{"compound": "wurtzite LiF", "space_group": "P63mc", "system": "+2% biaxial strain in the (11-20) plane, other dimensions held", "method": "DFT (PBEsol)", "calculated electronic band gap [eV]": 7.42, "experimental value": "unstrained LiF (Fm-3m): band gap = 13.7 eV (single crystal, direct)"}
{"compound": "trigonal PtSeTe", "space_group": "P3m1, trigonal", "system": "pressure: 2 GPa", "method": "LAK", "calculated electronic band gap [eV]": 0.00}
{"compound": "anatase-type ZrO2", "space_group": "I41/amd", "method": "mBJ", "calculated electronic band gap [eV]": 4.81, "experimental value": "ZrO2 (phase not stated): band gap = 5.8 eV"}
{"compound": "Ruddlesden-Popper Sr2HfO4", "space_group": "I4/mmm", "system": "+1.6% biaxial strain in the (100) plane", "method": "HSE06@PBE", "calculated electronic band gap [eV]": 5.20}
{"compound": "CaF2", "space_group": "Fm-3m", "method": "r2SCAN+D3(BJ)", "calculated electronic band gap [eV]": 8.12, "experimental value": "band gap = 12.1 eV (bulk)"}
{"compound": "AlB7N8", "space_group": "P-6m2", "method": "PBE+D3(BJ)", "calculated electronic band gap [eV]": 3.29}
{"compound": "monoclinic TiHf2GeO8", "space_group": "Cm, monoclinic", "method": "PBE0", "calculated electronic band gap [eV]": 5.41}
{"compound": "orthorhombic AlCuAg2", "space_group": "Pmm2, orthorhombic", "method": "DFT (PBE)", "calculated electronic band gap [eV]": 0.00}
{"compound": "W3MoSe8", "space_group": "Imm2", "system": "+1.6% biaxial strain in the (010) plane, other dimensions held", "method": "PBE+D3(BJ)", "calculated electronic band gap [eV]": 0.83}
{"compound": "monoclinic Al2LuYO6", "space_group": "P2_1/c, monoclinic", "method": "HSE03", "calculated electronic band gap [eV]": 4.29}
{"compound": "cubic lead fluoride", "space_group": "Fm-3m, cubic", "system": "ε_biax = +2.4% in the (001) plane", "method": "HSE06@PBE", "calculated electronic band gap [eV]": 5.61, "experimental value": "unstrained PbF2 (Fm-3m): band gap = 5.84 eV (298 K, reflectance)"}
{"compound": "CuPt-ordered Ga2PAs", "space_group": "R3m", "method": "PBE0@PBE", "calculated electronic band gap [eV]": 2.68, "experimental value": "GaP0.5As0.5 (alloy, F-43m): band gap = 2.05 eV"}
{"compound": "monoclinic CuCsH2O2", "space_group": "C2, monoclinic", "method": "PBE+U+D3(BJ)", "calculated electronic band gap [eV]": 2.77}
{"compound": "tetragonal Ti2CaSrO6", "space_group": "I-42m, tetragonal", "method": "DFT (PBEsol)", "calculated electronic band gap [eV]": 2.24}
{"compound": "orthorhombic WZrO5", "space_group": "Pmn2_1, orthorhombic", "system": "ε_biax = +3.6% in the (010) plane", "method": "HSE06@PBE", "remark": "doubtful: the cell's symmetry or starting geometry may have kept it from a lower structure", "calculated electronic band gap [eV]": 1.87}
{"compound": "SnSi2Ge3", "space_group": "I-4m2", "method": "DFT (PBEsol)", "calculated electronic band gap [eV]": 0.17}